Computed values

| Crystal | Space group | System | Functional | Remark | Result | measured |
|---|---|---|---|---|---|---|
| Al3 As2 In1 P2 | Pm, no. 6 | - | DFT (PBEsol) | - | mean distance from In to its 4 nearest neighbours 2.552 Å; mean distance from Al to its 4 nearest neighbours 2.426 Å | - |
| In1 Nb1 Si2(11-20) slab | R3m, no. 160 | thickness t = 6.9 Å | DFT-LDA | - | density of states within about 0.2 eV of the Fermi level 0.497 states/eV per atom | - |
| HfSiTe4 | Cmc21 | - | mBJ | - | hole mass (harmonic mean over directions) 0.591 m_e | - |
| B3 Ca4 Li1 N6 | Im-3m, no. 229 | - | DFT (PBEsol) | - | volume 12.5 Å³/atom | volume = 12.86 Å³/atom (diffraction) |
| D019 Fe3Ga | P63/mmc | (0001) surface, 8.2 Å film | PET-OMat-S (machine-learned potential) | - | surface energy 1.79 J/m2 | - |
| tiemannite (mercury selenide) | - | (110) surface, thickness t = 10.9 Å | PBEsol+D3 | - | computed smallest direct gap 0.360 eV | bulk HgSe (F-43m): band gap = 0.0 eV (zero-gap material) |
| Bi1 S1 Sb1 Te2 | R3m, no. 160 | two-dimensional structure, N = 3 layers | PBE+D3(BJ) | doubtful | ionization energy 4.05 eV | - |
| Al2 Si2 Sr1(11-20) slab | P-3m1, no. 164 | thickness t = 6.3 Å | DFT (PBEsol) | - | work function 3.85 eV | - |
| sodium perrhenate(001) slab | I4_1/a, no. 88 | thickness t = 5.8 Å | r2SCAN meta-GGA | - | computed smallest direct gap 4.063 eV | - |
| manganese aluminum germanide | - | (100)-oriented film, ca. 8 Å thick | optB86b-vdW | - | density of states within about 0.2 eV of the Fermi level 0.664 states/eV per atom; spin polarisation near the Fermi level -12.92 %; largest spin moment on one atom 2.543 μB | - |
| CoFe | Imma | (001) surface, 11.9 Å film | DFT (PBEsol) | - | work function 5.02 eV | - |
| laurite (ruthenium disulfide) | - | substitutional selenium impurity at the sulfur site (Se_S), substituted fraction x = 1/32 | DFT (PBEsol) | - | computed widest gap near the Fermi level 0.447 eV; computed gap between filled and empty levels 0.447 eV | undoped RuS2 (Pa-3): band gap = 1.3 eV (indirect) |
| Sn1 Te2 Zn1 | P4/mmm, no. 123 | - | DFT (PBEsol) | - | density 6.751 g/cm³; mean distance to the nearest neighbour 2.994 Å; mean distance from Sn to its 6 nearest neighbours 3.001 Å; mean distance from Zn to its 6 nearest neighbours 3.001 Å | - |
| 2H-silicon carbide(10-10) slab | P6_3mc, no. 186 | d_slab = 13.3 Å, hydrogen termination | HSE06@PBE | - | electron affinity 1.93 eV | - |
| As3 Hf1 Se1 Zr1 | Cmm2, no. 35 | substitutional phosphorus impurity at the arsenic site (P_As) (5-fold site), at a (110) biaxial strain of +3% (ordered structure's axes), site fraction 1/12 | DFT-LDA | - | substitution energy 0.00 eV | - |
| In1 O4 Sc1 Zn1 | R3m, no. 160 | - | HSE06 hybrid DFT | - | computed widest gap near the Fermi level 3.282 eV; computed gap between filled and empty levels 3.282 eV | - |
| Li1 Pd2 Sn1 | Fm-3m, no. 225 | - | r2SCAN meta-GGA | - | formation energy -0.65 eV/atom | - |
| Al1 Ga2 N2 P1 | P3m1, no. 156 | neutral missing gallium atom (v_Ga) (site 1 of 4), 36 atoms per supercell | DFT (PBEsol) | - | density of states within about 0.4 eV of the Fermi level 0.087 states/eV per atom | - |
| 3R-molybdenum disulfide | R3m, no. 160 | neutral missing sulfur atom (v_S) (site 2 of 2), biaxially strained by +1.5% in the (0001) plane, supercell of 36 atoms, molybdenum-rich | PW91 | doubtful: it includes the strain energy of another functional's geometry | formation energy 1.30 eV | - |
| cesium telluride(010) slab | Pnma, no. 62 | thickness t = 8.6 Å | PBE0@PBE | - | ionization energy 4.02 eV | Cs2Te (Pnma): ionisation energy = 3.5 eV (photoemission threshold, Eg + Ea) |
| t-zirconia(100) slab | - | thickness t = 10.8 Å | DFT (PBEsol) | - | computed band gap 3.46 eV | bulk ZrO2 (tetragonal, P42/nmc): band gap = 5.8 eV |
| Ag3In | Fmmm | - | PET-OMat-S (machine-learned potential) | - | volume 19.0 Å³/atom | Ag3In (Pm-3m): volume = 17.79 Å³/atom (diffraction) |
| I2 S1 Sb2 Se1 | P2_1/m, no. 11 | substitutional lead impurity at the antimony site (Pb_Sb) (3-fold site), substituted fraction x = 1/8 | MACE-MPA-0+D3(BJ) (machine-learned potential) | - | substitution energy -0.46 eV | - |
| B2 Ga2 P3 Sb1 | Fmm2, no. 42 | - | PET-OMat-S (machine-learned potential) | - | longitudinal speed of sound in a polycrystal 6.213 km/s; transverse speed of sound in a polycrystal 3.594 km/s; elastic Debye temperature 457.2 K | - |
| TaPt3 | Pmmn | - | DFT (PBEsol) | - | density of states within about 0.2 eV of the Fermi level 0.554 states/eV per atom | - |
| ordered Sn0.75Ge0.25O2 | P2/m, no. 10 | - | DFT (PBEsol) | - | lattice constant a 4.674 Å; lattice constant b 3.145 Å; lattice constant c 9.387 Å | - |
| Ge1 Sb2 Se2 Te2 | R3m, no. 160 | - | rev-vdW-DF2 | - | computed gap between filled and empty levels 0.075 eV | - |
| Ni1 Pt1 Si2 | Pmn2_1, no. 31 | - | DFT (PBE) | - | volume 13.9 Å³/atom | - |
| Ruddlesden–Popper Sr3Ti2O7 | I4/mmm | Hf substituting for Ti, 1 in 4 | DFT (PBE) | - | computed widest gap near the Fermi level 1.985 eV; computed gap between filled and empty levels 1.985 eV | undoped Sr3Ti2O7 (I4/mmm): band gap = 3.14 eV (powder, UV-visible diffuse reflectance) |
| Cd2H3F | Pn-3m | - | r2SCAN meta-GGA | - | mean electron effective mass 0.34 m_e | - |
| La1 Pd5 | P6/mmm, no. 191 | - | DFT (PBE) | doubtful: it includes the strain energy of another functional's geometry | formation energy -0.55 eV/atom | - |
| Rb2KTaO8 | I-42m | neutral Rb vacancy, 24-atom cell | DFT (PBEsol) | - | net spin moment of the cell 1 μB; largest spin moment on one atom 0.083 μB | - |